| Compound | Space group | Case | Functional | Remark | Result | lab value |
|---|---|---|---|---|---|---|
| In3SbSe6 | P21/m, No. 11 | - | SevenNet-l3i5+D3(BJ) (machine-learned potential) | - | shear modulus (Hill average) 14.74 GPa; Young's modulus (Hill average) 38.18 GPa; Poisson's ratio (Hill average) 0.295; longitudinal speed of sound in a polycrystal 2.920 km/s; transverse speed of sound in a polycrystal 1.573 km/s; elastic Debye temperature 176.0 K | - |
| BrCN | I4mm, No. 107 | at 4 GPa | HISS | - | calculated smallest direct gap 5.883 eV | - |
| SSc3 | R-3c, No. 167 | - | PBEsol | doubtful: the average over energy may be far from the value at the Fermi level itself, and can even change the other way | density of states within about 0.2 eV of the Fermi level 1.227 states/eV per atom | - |
| Mn5Fe2Pt3 | P4/mmm | - | PET-OMat-S (machine-learned potential) | doubtful: it relaxed to a cell whose proportions differ from the given one's by over 8% | lowest optical phonon at the zone centre (negative if imaginary) 53.91 cm⁻¹ | - |
| Ge4MnS5 | I4, No. 79 | spins alternating (101) planes | r2SCAN | doubtful: it includes the strain energy of another functional's geometry | energy relative to the ferromagnetic start -11.53 meV per Mn atom | - |
| Ba2GeSe4 | P21/m, No. 11 | +1% biaxial strain in the (100) plane | PBEsol | - | hole mass (harmonic mean over directions) 0.371 m_e; energy relative to the unstrained cell 0.779 meV/atom; mean in-plane stress, positive in tension 0.430 GPa | - |
| AlMn2Pd3 | P4mm, No. 99 | - | PET-OMat-S (machine-learned potential) | - | volume 15.0 Å³ per atom | - |
| Al3Nb4 | P6/mmm, No. 191 | - | HSE12 | - | density of states within about 0.2 eV of the Fermi level 0.437 states/eV per atom | - |
| BiF6In | P3, No. 143 | - | PBEsol | doubtful: it relaxed to a cell whose proportions differ from the given one's by over 8% | mean electron effective mass 0.80 electron masses | - |
| Al10Cu2MoW3 | P4/mmm, No. 123 | +1% biaxial strain in the (001) plane | PET-OMat-S (machine-learned potential) | - | volume 15.0 Å³ per atom | - |
| C14 Laves phase Cr2Ti | - | -3% biaxial strain in the (0001) plane | r2SCAN+rVV10 | - | volume 12.8 Å³ per atom | unstrained Cr2Ti (P63/mmc): volume 14.05 Å³/atom (diffraction) |
| Cd3Hg2S3Te2 | I-4m2, No. 119 | - | HSE06 | - | calculated smallest direct gap 0.750 eV | - |
| InAlP2 | P3m1 | on the lattice of InAlAs2 | r2SCAN | - | mean electron effective mass 0.12 electron masses | - |
| A7 phosphorus | - | -2% biaxial strain in the (0001) plane | r2SCAN+D3(BJ) | - | reflectance at 589 nm 59.78 %; refractive index at 589 nm 4.642; extinction coefficient at 589 nm 3.787; refractive index at 193 nm 1.469; extinction coefficient at 193 nm 3.339 | unstrained P (white (yellow), I-43m): refractive index 2.144 |
| SnV4CGe4 | I-4m2 | on the lattice of SnSi4CGe4 | r2SCAN | - | density of states within about 0.2 eV of the Fermi level 0.755 states/eV per atom; spin polarisation near the Fermi level 38.21 %; largest spin moment on one atom 2.372 μB | - |
| La2Pt3Pd4 | Fmmm | - | r2SCAN | - | density of states within about 0.2 eV of the Fermi level 0.412 states/eV per atom | - |